First-principles data

| Formula | Symmetry | Case | Functional | Result | expt. |
|---|---|---|---|---|---|
| PdTeSe | P3m1 | -1.5% biaxial strain in the (0001) plane | PBE+D3(BJ) | ε_zz (z normal to the (0001) plane) 1.782 % | - |
| ZrTiO4 (zirconium titanate) | P2_1/m | at a pressure of 10 GPa | PBE0 | calculated direct gap E_g,dir 5.292 eV | ZrTiO4 (alloy, Pbcn) at ambient pressure: band gap 3.65 eV (diffuse reflectance at room temperature) |